Computed values

We ran r²SCAN on CrB-type LaGa and found that its formation energy per atom is -0.69 eV atom⁻¹.
When tetragonal Sc2InN3 (I4/mmm, tetragonal) is calculated with PET-OMAD-S (machine-learned potential), the formation energy per atom is -1.30 eV atom⁻¹.
When hexagonal Na3Sb (P63/mmc, hexagonal) is calculated with GGA-PBE, the orientationally averaged effective hole mass (harmonic average) is 0.194 mₑ.
We ran PW91 on tetragonal NbTiN2 (P4/nmm, tetragonal) and found that its electronic density of states near the Fermi level (within about 0.2 eV) is 0.444 states/eV per atom.
When tetragonal RuRhNiAl3 (P4mm, tetragonal) is calculated with GGA-PBEsol, the bulk modulus is 199 GPa.
When trigonal SnSi3 (P3m1, trigonal) is calculated with PET-OMAD-S (machine-learned potential), the average volume per atom is 23.3 A^3/atom.
When trigonal YScInN3 (P3m1, trigonal) is calculated with PET-OMat-S+D3(BJ) (machine-learned potential), the formation energy per atom is -1.29 eV atom⁻¹.
When sphalerite ZnSe (+1.5% (001) biaxial strain, out-of-plane dimension fixed) is calculated with r2SCAN+D3(BJ), the calculated direct band gap is 1.772 eV. Measurements on unstrained ZnSe (F-43m) find a band gap of 2.69 eV.
When Cu2O (Pn-3m) (at 10 GPa) is calculated with GGA-PBEsol, the average volume per atom is 11.8 A^3/atom. Measurements on Cu2O (Pn-3m) at ambient pressure find a volume of 12.96 Å³/atom (diffraction).
We ran GGA-PBEsol on trigonal In2GaN3 (P-3m1, trigonal) and found that its average volume per atom is 11.5 A^3/atom.
When ScAlGaN3 (P3m1) is calculated with GGA-PBEsol, the orientationally averaged effective hole mass (harmonic average) is 0.678 mₑ, the VRH shear modulus G is 142.6 GPa, the aggregate Young's modulus Y (VRH) is 354.8 GPa, the elastic constant C11 is 469.2 GPa and the elastic constant C12 is 131.7 GPa.
When rhombohedral TaTiC (R3m, rhombohedral) (at the lattice parameters of ZrTiC) is calculated with LAK, the electronic density of states near the Fermi level (within about 0.2 eV) is 0.676 states/eV per atom and the mean Fermi speed is 3.784 10⁵ m/s.
When trigonal AlBNP (P3m1, trigonal) is calculated with HSE06@PBE, the calculated E_g is 2.06 eV.
We ran GGA-PBEsol on rock-salt TaC (Fm-3m) (+1% biaxial strain in the (001) plane) and found that its electronic density of states near the Fermi level (within about 0.2 eV) is 0.319 states/eV per atom, its mean Fermi speed is 9.458 10⁵ m/s, its intraband plasma frequency ω_p (isotropic average) is 8.206 eV, its intraband plasma frequency ω_p (E ∥ ab) is 8.202 eV, its ħω_p,c is 8.214 eV and its mean ρ_0 × λ over crystal directions is 6.995 10⁻¹⁶ Ω m². Experiment gives unstrained TaC (Fm-3m) a plasma energy of 7.9 eV (fit to optical phase data).
We ran HSE06@PBE on γ-KNO3 and found that its calculated direct band gap is 5.173 eV.
We ran PBE+D3(BJ) on B4 MgSe and found that its average volume per atom is 26.4 A^3/atom.